In3Sc2Ca (space group P4/mmm) was studied in PET-OMAD-S (machine-learned potential), where its elastic tensor component C44 equals 46.93 GPa and its VRH Poisson's ratio equals 0.344.

Within HSE06, a neutral Ti vacancy (site 3 of 4) in ZrNbTi6Si8 (space group P2/m) (32-atom cell, from the pure elements) (remark: doubtful: it includes the strain energy of another functional's geometry) is found to have a defect formation energy of 1.94 eV.

Within HSE06+D3, HfSe3 (space group P21/m) is found to have a theoretical band gap of 1.01 eV. Experiment gives HfSe3 (P21/m) a band gap of 1.02 eV.

A neutral vacancy on the oxygen sublattice (site 1 of 2) in FeSb2O6 (space group P42/mnm) (36-atom cell) was studied in optPBE-vdW, where its density of states within about 0.4 eV of the Fermi energy equals 0.243 states/eV per atom, its spin polarisation near the Fermi level equals -71.13 %, its cell spin magnetic moment equals 17.08 μB and its highest spin moment of any atom equals 3.743 μB.

A neutral Al vacancy (site 6 of 7) in Al7P6As (space group R3m) (56-atom cell) was studied in r2SCAN (remark: doubtful: the moment doesn't fit the electron count, so bands are partly filled on this k-mesh), where its cell spin magnetic moment equals 1.222 μB and its highest spin moment of any atom equals 0.389 μB.

Ni substituting for Co in hexagonal MnCoGe (space group P63/mmc) (1 in 12) was studied in PBEsol+DMFT, where its maximum PM-phase persistent d-shell moment equals 3.164 μB and its largest instantaneous d-electron local moment equals 3.398 μB.

Within r²SCAN+rVV10, Ag substituting for Pt in TiIrPt2 (space group P4/mmm) (1 in 16) is found to have a substitutional energy of 1.59 eV.

Within MS-B86bl, an yttrium dopant on a lanthanum site (site 1 of 3) in GaRu2La5 (space group Fmmm) (1 in 20) is found to have a density of states within about 0.4 eV of the Fermi energy of 0.869 states/eV per atom.

Within LAK, a copper dopant on a zinc site (site 1 of 3) in Zn5MgO6 (space group P2) (1 in 10) is found to have a cell spin magnetic moment of 1 μB and a highest spin moment of any atom of 0.693 μB.

Rb2Cd5As4 (space group Cmcm) was studied in r²SCAN+D4, where its theoretical ε(lowest unoccupied) − ε(highest occupied) equals 0.157 eV.

Within r²SCAN+rVV10, Sn2InNi2 (space group Pmmn) (remark: doubtful) is found to have a density of states within about 0.2 eV of the Fermi energy of 0.308 states/eV per atom.

Within PBEsol, SnGe4S3Te2 (space group R3m) (remark: doubtful: the gap is so narrow that the bands may be inverted) is found to have a m_h* (harmonic average over directions) of 0.198 m_e.

A scandium dopant on a molybdenum site (site 1 of 3) in SnMo3S7Te (space group P3m1) (1 in 9) was studied in r2SCAN (remark: doubtful: it includes the strain energy of another functional's geometry), where its substitutional energy equals -1.16 eV.

Within PBEsol, Sn substituting for Al (site 2 of 5) in Ti2NbAl9 (space group C2/m) (1 in 27) is found to have a substitutional energy of 0.30 eV.

V2ZnO6 (space group Amm2) was studied in OFR2 (remark: doubtful), where its m_h* (harmonic average over directions) equals 1.711 m_e.

Within LDA, a (100) thin film of SnRuCa (about 9 Å thick (on the ordered crystal's own axes), with Cd for the outermost Ca) (remark: doubtful: a label or description may not fit the structure that was computed) is found to have an E_vac − E_F of 4.59 eV.

Sc2TeSeCl2 (space group C2/c) was studied in PET-MAD-S 1.6+D3(BJ) (machine-learned potential), where its bulk modulus equals 28 GPa.

Within PBEsol, Fe12Sc (space group Immm) (remark: doubtful: it relaxed to a cell whose proportions differ from the given one's by over 8%) is found to have a density of states within about 0.4 eV of the Fermi energy of 1.310 states/eV per atom, a spin polarisation near the Fermi level of 13.62 % and a highest spin moment of any atom of 2.221 μB.

Within HSE06, the (100) surface of FrNaH2 (space group P4/nmm) (18.0 Å film) is found to have a valence band maximum below the vacuum level of 4.16 eV.

A gold dopant on a ruthenium site in CoIrRu (space group I4mm) (1 in 9) was studied in LDA (remark: doubtful: it includes the strain energy of another functional's geometry), where its substitutional energy equals 0.95 eV.

A tin dopant on a silicon site in Nb4SiC2P (space group P-6m2) (1 in 4) was studied in r2SCAN, where its lattice parameter a equals 3.277 angstrom, its lattice parameter c equals 12.07 angstrom, its ⟨d⟩ from the doped site to its 6 NNs equals 2.792 angstrom and its volumetric strain based on volume per atom equals 1.821 %.

Within LDA, a neutral In-on-Al antisite in InAlPSb (space group P21/m) (32-atom cell, from the pure elements) (remark: doubtful: it includes the strain energy of another functional's geometry) is found to have a defect formation energy of 0.71 eV.

Within PBEsol, GaInPAs (space group Pmm2) is found to have a cell volume per atom of 23.9 A^3/atom.

A neutral Ca vacancy (11-fold site) in Ca4Ni3Bi8 (space group P-4m2) (30-atom cell, from the pure elements) was studied in BEEF-vdW (remark: doubtful: it includes the strain energy of another functional's geometry), where its defect formation energy equals 2.10 eV.